Relaxed structures from a DFT study of Mo on Si's site in ZrSiO4 (I41/amd)

They can include metastable forms and reference structures, such as a clean host or a free molecule. Learned potentials proposed many of the starting structures, and made any amorphous part.

A periodic cell (MoO64Si15Zr16, charge -3, net moment 1 μB), relaxed in DD-RSH-CAM:
96
Lattice="6.6226 -6.6226 5.988 6.6226 6.6226 5.988 -6.6226 -6.6226 5.988" pbc="T T T"
O 1.274 -1.778 2.602
O -1.105 -1.443 2.661
Zr 3.035 1.505 3.744
Si 0.144 -1.297 3.769
O 1.04 0.305 3.788
O 3.451 -0.554 4.117
O 3.332 -2.935 4.194
O 0.166 -2.718 4.772
Zr 0.032 -4.851 5.213
Si 3.32 -1.699 5.23
O -4.473 -4.974 5.585
O 2.117 -4.978 5.665
O 4.522 -5.002 5.662
O -2.077 -4.916 5.688
O 4.541 1.645 5.706
O 2.101 1.684 5.702
O 4.502 -1.66 6.321
O 2.101 -1.593 6.288
Si -3.32 -5 6.712
Si 3.328 -4.966 6.744
Zr -0.063 -1.647 6.735
Zr 6.605 -1.626 6.653
Si 3.324 1.683 6.742
Zr 6.67 5.067 6.753
O 6.631 -3.591 6.949
O 6.809 -6.159 7.04
O 0.007 -6.157 7.131
O 0.008 -3.752 7.124
O 6.597 2.899 7.146
O 6.614 0.478 7.177
O -3.338 -6.239 7.746
O 3.324 -6.166 7.823
O -3.581 -3.833 7.804
O 3.317 -3.736 7.782
O 3.312 0.478 7.832
O 3.342 2.896 7.819
Zr -3.31 -8.327 8.201
Zr 3.395 -8.239 8.247
Si -0.022 -4.961 8.225
Zr 3.302 -1.645 8.216
Si 6.625 1.708 8.221
Mo 7.162 -4.747 8.475
O -1.174 -8.253 8.581
O 1.259 -8.208 8.631
O -1.225 -1.69 8.663
O 1.222 -1.673 8.661
O 7.81 -1.678 8.651
O 5.385 -1.604 8.653
O -1.25 -4.933 9.265
O 1.199 -4.943 9.287
O 5.427 1.726 9.322
O 7.84 1.675 9.3
O 5.376 -4.936 9.422
Si 0.02 -8.226 9.667
Si 0.001 -1.65 9.718
Si 6.595 -1.6 9.722
Zr 9.953 1.626 9.736
Zr 3.308 1.675 9.715
Zr 3.393 -4.957 9.758
O 3.346 -9.468 10.134
O 9.913 -2.882 10.14
O 3.318 -2.848 10.119
O 3.336 -0.429 10.148
O 3.331 -7.07 10.186
O 9.941 -0.469 10.157
O -0.006 -9.446 10.695
O -0.023 -7.029 10.758
O 0 -2.845 10.797
O 6.613 -2.805 10.789
O -0.004 -0.422 10.75
O 6.632 -0.378 10.778
O 6.053 -7.164 11.081
Si 3.311 -8.291 11.244
Zr 6.561 -5.075 11.158
Zr -0.054 -4.917 11.194
Si 3.334 -1.655 11.2
Si 9.948 -1.689 11.224
Zr 0.011 -11.557 11.274
O 2.043 -4.971 11.669
O 4.449 -4.951 11.704
O 2.065 -8.236 12.263
O 2.13 -1.688 12.259
O 4.538 -1.67 12.269
O 8.75 -1.652 12.302
O 11.156 -1.656 12.305
O 4.413 -8.479 12.415
Si 3.242 -4.997 12.743
Zr 6.65 -1.654 12.69
O 6.62 -3.733 13.164
O 6.663 -6.206 13.253
O 3.269 -6.217 13.81
O 3.289 -3.796 13.822
Zr 3.273 -8.334 14.247
Si 6.631 -4.94 14.231
O 5.405 -4.954 15.295
O 7.849 -4.909 15.298

A periodic cell (MoO64Si15Zr16, charge -2, net moment 4 μB), relaxed in DD-RSH-CAM:
96
Lattice="6.6226 -6.6226 5.988 6.6226 6.6226 5.988 -6.6226 -6.6226 5.988" pbc="T T T"
O -1.204 -1.624 2.656
O 1.22 -1.594 2.683
Si -0.004 -1.642 3.735
O 1.4 1.361 3.781
Zr 3.352 1.644 3.866
O 3.307 -2.868 4.17
O 3.39 -0.464 4.17
O 0.001 -2.883 4.786
O -0.068 -0.504 4.879
Zr -0.016 -4.972 5.239
Si 3.31 -1.659 5.237
O 4.46 -5 5.581
O -4.501 -4.945 5.601
O -2.119 -4.966 5.687
O 2.08 -4.973 5.684
O 4.57 1.656 5.707
O 2.147 1.748 5.87
O 2.093 -1.644 6.293
O 4.5 -1.61 6.313
Zr 6.598 -1.68 6.629
Si 3.324 -4.966 6.732
Zr -0.009 -1.673 6.715
Zr 6.619 5.029 6.661
O 6.575 -6.246 6.846
Si -3.362 -4.967 6.759
O 6.38 -3.625 6.788
Si 3.391 1.68 6.826
O 0.002 -6.171 7.133
O -0.005 -3.769 7.136
O 6.632 0.453 7.166
O 6.639 2.877 7.174
O -3.288 -6.198 7.803
O 3.367 -6.173 7.801
O -3.297 -3.745 7.82
O 3.349 -3.742 7.78
O 3.383 0.45 7.869
O 3.433 2.89 7.889
Zr -3.315 -8.256 8.231
Zr 3.34 -8.252 8.234
Si 0.023 -4.971 8.228
Mo 7.04 -4.867 8.174
Zr 3.327 -1.665 8.23
Si 6.625 1.662 8.233
O -1.203 -8.214 8.589
O 1.23 -8.195 8.593
O 7.818 -1.754 8.63
O -1.216 -1.719 8.61
O 1.216 -1.718 8.602
O 5.397 -1.669 8.664
O -1.178 -4.974 9.307
O 1.233 -4.96 9.287
O 5.429 1.649 9.331
O 7.825 1.651 9.324
Si 0.013 -8.211 9.648
O 5.369 -4.905 9.575
Si 0.004 -1.704 9.666
Si 6.618 -1.682 9.712
Zr 9.911 1.65 9.742
Zr 3.439 -4.959 9.78
Zr 3.321 1.664 9.762
O 3.292 -2.856 10.15
O 9.912 -0.466 10.139
O 3.318 -9.47 10.156
O 3.314 -7.067 10.157
O 9.945 -2.87 10.16
O 3.304 -0.449 10.157
O 0.025 -9.449 10.628
O 0 -0.468 10.656
O 0.003 -7.036 10.763
O 0.007 -2.881 10.777
O 6.663 -2.857 10.82
O 6.634 -0.455 10.775
Zr -0.037 -11.576 11.164
Si 3.308 -8.27 11.227
Zr 0.044 -4.955 11.221
Si 3.31 -1.657 11.223
Si 9.932 -1.661 11.223
Zr 6.614 -4.995 11.28
O 2.09 -4.962 11.675
O 4.503 -4.987 11.789
O 2.097 -8.271 12.288
O 4.504 -8.28 12.31
O 2.11 -1.66 12.299
O 4.527 -1.672 12.279
O 8.736 -1.652 12.3
O 11.142 -1.673 12.282
Zr 6.631 -1.655 12.691
Si 3.264 -4.969 12.78
O 6.624 -6.194 13.171
O 6.605 -3.737 13.166
O 3.242 -6.187 13.839
O 3.256 -3.752 13.839
Zr 3.3 -8.301 14.215
Si 6.625 -4.963 14.214
O 5.394 -4.97 15.26
O 7.848 -4.956 15.259

A periodic cell (MoO64Si15Zr16, charge -4), relaxed in HSE06:
96
Lattice="6.6226 -6.6226 5.988 6.6226 6.6226 5.988 -6.6226 -6.6226 5.988" pbc="T T T"
O 1.272 -1.773 2.606
O -1.124 -1.448 2.663
Zr 2.895 1.507 3.682
Si 0.13 -1.288 3.772
O 1.015 0.306 3.791
O 3.432 -0.555 4.104
O 3.332 -2.95 4.202
O 0.157 -2.723 4.77
Zr 0.022 -4.84 5.215
Si 3.31 -1.695 5.225
O -4.481 -4.996 5.571
O 2.106 -4.982 5.663
O 4.527 -5.009 5.662
O -2.08 -4.895 5.686
O 2.099 1.673 5.721
O 4.609 1.644 5.78
O 4.5 -1.651 6.319
O 2.083 -1.591 6.286
Si -3.337 -5.022 6.715
Si 3.324 -4.971 6.742
Zr -0.07 -1.64 6.734
Zr 6.598 -1.616 6.659
Si 3.339 1.677 6.74
Zr 6.67 5.087 6.747
O 6.809 -6.169 7.026
O 6.648 -3.573 6.964
O 0.006 -6.158 7.134
O 0.018 -3.743 7.122
O 6.622 2.916 7.15
O 6.641 0.465 7.194
O -3.245 -6.289 7.703
O 3.314 -6.185 7.809
O -3.638 -3.835 7.791
O 3.321 -3.726 7.769
O 3.308 0.467 7.842
O 3.335 2.9 7.825
Zr -3.308 -8.325 8.208
Zr 3.396 -8.246 8.248
Si -0.008 -4.954 8.236
Zr 3.297 -1.644 8.215
Si 6.636 1.716 8.218
Mo 7.251 -4.687 8.495
O -1.179 -8.263 8.586
O 1.268 -8.211 8.636
O -1.241 -1.699 8.661
O 1.228 -1.677 8.662
O 7.807 -1.659 8.661
O 5.372 -1.593 8.652
O -1.231 -4.91 9.282
O 1.236 -4.941 9.276
O 5.425 1.737 9.316
O 7.852 1.682 9.306
O 5.358 -4.986 9.377
Si 0.022 -8.229 9.672
Si -0.005 -1.651 9.713
Si 6.583 -1.589 9.728
Zr 9.955 1.622 9.733
Zr 3.312 1.673 9.715
Zr 3.426 -4.963 9.751
O 3.342 -9.479 10.135
O 3.322 -2.852 10.109
O 9.911 -2.891 10.134
O 3.33 -7.073 10.189
O 9.941 -0.463 10.158
O 3.343 -0.424 10.155
O -0.01 -9.457 10.701
O -0.015 -0.406 10.728
O -0.02 -7.026 10.763
O 0.007 -2.841 10.801
O 6.585 -2.788 10.81
O 6.62 -0.354 10.779
O 6.025 -7.154 11.086
Zr 6.577 -5.036 11.123
Si 3.309 -8.297 11.248
Zr -0.053 -4.913 11.187
Si 3.339 -1.663 11.201
Si 9.947 -1.696 11.221
Zr 0.015 -11.565 11.29
O 2.04 -4.977 11.672
O 4.467 -4.928 11.704
O 2.058 -8.235 12.27
O 2.124 -1.695 12.256
O 4.549 -1.695 12.27
O 8.738 -1.655 12.298
O 11.162 -1.663 12.302
O 4.414 -8.511 12.422
Si 3.249 -4.998 12.738
Zr 6.643 -1.647 12.697
O 6.629 -3.718 13.171
O 6.669 -6.226 13.271
O 3.283 -6.231 13.805
O 3.292 -3.794 13.827
Si 6.634 -4.94 14.229
Zr 3.262 -8.348 14.25
O 5.396 -4.949 15.291
O 7.858 -4.902 15.298

A periodic cell (MoO64Si15Zr16, charge +1, net moment 1 μB), relaxed in HSE06 with forces of up to 0.11 eV/Å left:
96
Lattice="6.6226 -6.6226 5.988 6.6226 6.6226 5.988 -6.6226 -6.6226 5.988" pbc="T T T"
O 1.198 -1.617 2.648
O -1.223 -1.642 2.672
Si -0.003 -1.648 3.743
Zr 3.388 1.661 3.784
O 3.302 -2.862 4.158
O 3.311 -0.428 4.174
O 0.002 -2.866 4.815
O 0.031 -0.422 4.817
Zr -0.004 -4.967 5.241
Si 3.311 -1.653 5.241
O -4.549 -5.003 5.666
O -2.106 -4.973 5.666
O 2.097 -4.962 5.668
O 4.54 -4.932 5.665
O 2.106 1.649 5.714
O 4.543 1.657 5.679
O 2.102 -1.661 6.324
O 4.535 -1.653 6.308
Si -3.324 -4.968 6.74
Si 3.316 -4.967 6.74
Zr 0.002 -1.673 6.727
Zr 6.623 -1.575 6.699
Zr 6.613 4.885 6.698
Si 3.327 1.652 6.768
O 6.49 -6.265 7.018
O 6.745 -3.671 7.017
O -0.005 -6.18 7.146
O -0.004 -3.755 7.145
O 6.619 0.451 7.166
O 6.618 2.859 7.166
O -3.353 -6.17 7.835
O 3.322 -6.186 7.811
O 3.345 -3.765 7.834
O -3.33 -3.748 7.811
O 3.341 0.433 7.834
O 3.33 2.868 7.838
Zr -3.322 -8.272 8.236
Zr 3.307 -8.28 8.234
Si -0.004 -4.967 8.217
Mo 6.619 -4.968 8.235
Zr 3.315 -1.663 8.235
Si 6.618 1.655 8.253
O 1.209 -8.255 8.632
O -1.226 -8.245 8.636
O -1.217 -1.679 8.633
O 1.218 -1.689 8.636
O 5.416 -1.695 8.637
O 7.837 -1.67 8.659
O -1.207 -4.967 9.305
O 1.199 -4.969 9.305
O 5.406 1.655 9.325
O 7.83 1.655 9.325
O 5.322 -5.092 9.454
O 7.916 -4.842 9.452
Si -0.007 -8.259 9.703
Si -0.001 -1.676 9.703
Si 6.618 -1.665 9.731
Zr 3.324 1.649 9.742
Zr 9.913 1.661 9.744
Zr 3.227 -4.972 9.771
O 3.312 -0.451 10.146
O 3.295 -9.5 10.162
O 3.284 -7.062 10.153
O 3.303 -2.884 10.163
O 9.953 -2.873 10.154
O 9.941 -0.435 10.162
O -0.01 -9.48 10.757
O -0.002 -7.043 10.791
O -0.005 -2.892 10.791
O 6.584 -2.89 10.805
O 0.003 -0.455 10.757
O 6.613 -0.446 10.803
Zr -0.005 -11.59 11.12
Si 3.306 -8.277 11.229
Zr -0.004 -4.967 11.23
Si 3.304 -1.659 11.229
Si 9.932 -1.658 11.229
Zr 6.619 -4.967 11.339
O 2.072 -4.969 11.667
O 4.508 -4.961 11.701
O 2.091 -8.256 12.306
O 4.528 -8.267 12.297
O 2.08 -1.659 12.297
O 4.513 -1.651 12.312
O 8.709 -1.667 12.297
O 11.147 -1.68 12.304
Zr 6.613 -1.64 12.714
Si 3.287 -4.965 12.755
O 6.62 -6.187 13.16
O 6.617 -3.748 13.16
O 3.284 -6.18 13.826
O 3.274 -3.745 13.822
Zr 3.308 -8.278 14.224
Si 6.619 -4.967 14.223
O 5.399 -4.966 15.287
O 7.838 -4.969 15.287

A periodic cell (MoO64Si15Zr16, charge -4), relaxed in DD-RSH-CAM with forces of up to 0.10 eV/Å left:
96
Lattice="6.6226 -6.6226 5.988 6.6226 6.6226 5.988 -6.6226 -6.6226 5.988" pbc="T T T"
O 1.27 -1.757 2.604
O -1.117 -1.442 2.664
Zr 2.881 1.498 3.676
Si 0.131 -1.281 3.769
O 0.997 0.318 3.783
O 3.41 -0.568 4.104
O 3.332 -2.947 4.205
O 0.161 -2.712 4.767
Zr 0.026 -4.84 5.215
Si 3.308 -1.7 5.226
O -4.471 -4.998 5.566
O 2.116 -4.979 5.666
O 4.524 -5.005 5.666
O -2.086 -4.896 5.686
O 2.113 1.665 5.719
O 4.607 1.645 5.786
O 4.496 -1.652 6.313
O 2.094 -1.598 6.292
Si -3.338 -5.023 6.712
Si 3.328 -4.97 6.743
Zr -0.068 -1.641 6.732
Zr 6.599 -1.616 6.651
Si 3.343 1.676 6.742
Zr 6.672 5.093 6.753
O 6.819 -6.165 7.016
O 6.666 -3.571 6.955
O 0.012 -6.153 7.131
O 0.019 -3.75 7.12
O 6.641 0.469 7.197
O 6.625 2.91 7.156
O -3.247 -6.285 7.697
O 3.315 -6.18 7.808
O -3.634 -3.846 7.789
O 3.324 -3.733 7.771
O 3.311 0.473 7.843
O 3.336 2.893 7.825
Zr -3.311 -8.323 8.206
Zr 3.395 -8.242 8.247
Si -0.002 -4.957 8.231
Zr 3.299 -1.647 8.214
Si 6.636 1.714 8.219
Mo 7.246 -4.678 8.496
O -1.173 -8.259 8.585
O 1.259 -8.21 8.633
O -1.232 -1.7 8.659
O 1.221 -1.678 8.663
O 7.799 -1.67 8.663
O 5.377 -1.595 8.653
O -1.212 -4.915 9.278
O 1.229 -4.942 9.275
O 5.433 1.733 9.319
O 7.844 1.681 9.309
O 5.353 -4.989 9.397
Si 0.021 -8.228 9.669
Si -0.005 -1.654 9.713
Si 6.581 -1.586 9.727
Zr 9.957 1.626 9.738
Zr 3.312 1.674 9.714
Zr 3.427 -4.966 9.756
O 3.338 -9.474 10.137
O 9.909 -2.873 10.131
O 3.321 -2.846 10.11
O 3.329 -7.082 10.189
O 9.939 -0.465 10.16
O 3.342 -0.432 10.153
O -0.009 -9.446 10.697
O -0.016 -0.418 10.729
O -0.019 -7.032 10.759
O 0.006 -2.837 10.8
O 6.587 -2.782 10.801
O 6.62 -0.361 10.778
O 6.044 -7.16 11.091
Zr 6.571 -5.044 11.121
Si 3.306 -8.298 11.248
Zr -0.057 -4.911 11.188
Si 3.339 -1.663 11.2
Si 9.944 -1.691 11.222
Zr 0.02 -11.567 11.298
O 2.043 -4.977 11.677
O 4.453 -4.938 11.711
O 2.062 -8.235 12.268
O 2.133 -1.695 12.255
O 4.544 -1.696 12.265
O 8.743 -1.657 12.297
O 11.151 -1.658 12.303
O 4.407 -8.494 12.42
Si 3.242 -4.999 12.744
Zr 6.643 -1.651 12.695
O 6.627 -3.726 13.174
O 6.663 -6.218 13.273
O 3.275 -6.223 13.812
O 3.287 -3.8 13.828
Si 6.633 -4.941 14.232
Zr 3.26 -8.347 14.252
O 5.403 -4.95 15.293
O 7.85 -4.907 15.299
